Simulation summary

* MgAl4 (R-3m), (10-11) surface plane, 5.0 Å film: PBE mean distance to the nearest neighbour 2.670 Å, distance between the film's outermost nuclei 4.018 Å, shortest distance between two atoms 2.601 Å
* Au (I4/mmm), under +1.6% of biaxial strain in the (001) plane: PBEsol (remark: doubtful: the k-mesh, or the interpolation on it, may be too coarse) density of states within about 0.4 eV of the Fermi level 0.262 states/eV per atom
* NiAl, film, in (110) orientation,, about 14 Å thick: vdW-DF-C09 density of states within about 0.2 eV of the Fermi level 0.492 states/eV per atom
* Sb2Te3, neutral Sb-on-Te antisite (3-fold site) in a sheet, under -2% of biaxial strain in its plane, 45-atom cell, Sb-rich: PBE formation energy 0.6 eV
* TiPtSi (Pnma), (010) surface plane, 9.5 Å film: r²SCAN surface energy 2.4 J/m²
* Li4BaN2 (I4_1/amd): PBEsol hole mass (harmonic mean over directions) 2.063 m_e
* Mg2Ga3AlO8 (R-3m): PBEsol volume 10 Å³ per atom
* A-type Sc2O3: r²SCAN volume 11 Å³ per atom; vs experiment: Sc2O3 (Ia-3): volume = 11.89 Å³/atom (296 K, diffraction)
* LiSb (P4/mmm): PBEsol (remark: doubtful) density of states within about 0.4 eV of the Fermi level 0.337 states/eV per atom
* Zr3Ga2 (P4/mbm), (100) surface plane, 10.9 Å film: PET-MAD-S 1.6 (machine-learned potential) surface energy 2.1 J/m²
* Mg2Cd2HgTeSe4 (C2), (100) surface plane, 14.5 Å film: PET-OMAD-S (machine-learned potential) (remark: doubtful: the cells may differ in a second way, such as a distortion that only some of them made, so their differences needn't come from the stated change) surface energy 0.6 J/m²
* In5Al2P7 (R3m), neutral interstitial Cu atom, 42-atom cell: PBEsol calculated widest gap near the Fermi level 0.911 eV, calculated gap between filled and empty levels 0.000 eV
* Li3AuH4O4 (Cm), two-dimensional structure, 1 layer: PBE+D3(BJ) height between the outermost atoms 4.245 Å, lattice constant a 2.993 Å, lattice constant b 6.619 Å
* RbSmTe2 (R-3m): WC magnetic moment 1.3 μB per atom
* GaAlN2 (R-3m), C substituting for N, 12.5% C: PBEsol calculated widest gap near the Fermi level 1.285 eV, calculated gap between filled and empty levels 0.000 eV
* TaInS2 (P-6m2): CHGNet 0.3.0 (machine-learned potential) volume 22 Å³ per atom
* Ga2Al2As3Sb (R3m), (11-20) surface plane, 10.4 Å film: LDA (remark: doubtful: it includes the strain energy of another functional's geometry) surface energy 0.7 J/m²
* Pb5Zr3Ti2O15 (Cm), substitutional Al impurity at the Pb site (site 3 of 5), 1 in 5: r2SCANh calculated widest gap near the Fermi level 1.616 eV, calculated gap between filled and empty levels 1.496 eV, net spin moment of the cell 1 μB, largest spin moment on one atom 0.100 μB
* wurtzite CdS (P6_3mc), (11-20) surface plane, 8.4 Å film: PBEsol calculated smallest direct gap 1.781 eV; vs experiment: bulk CdS (P63mc): band gap = 2.42 eV (bulk)
* NdO (Fm-3m), (001) surface plane, 5.0 Å film: PBEsol magnetic moment 1.9 μB per atom
* Sc2InN3 (P-3m1), neutral vacancy on the Sc sublattice, 24-atom cell: PBE (remark: doubtful: the moment doesn't fit the electron count, so bands are partly filled on this k-mesh) net spin moment of the cell 1.456 μB, largest spin moment on one atom 0.301 μB
* SrCaTi2O6 (Fm-3m): PBEsol volume 12 Å³ per atom
* InS (R3m): HSE06@PBE calculated smallest direct gap 1.283 eV; vs experiment: InS (Pnnm): smallest direct gap = 2.45 eV (single crystal, 290 K, electroreflectance)
* Au2CuSn3 (R-3c), substitutional In impurity at the Au site, 25% In: PBE density of states within about 0.4 eV of the Fermi level 0.382 states/eV per atom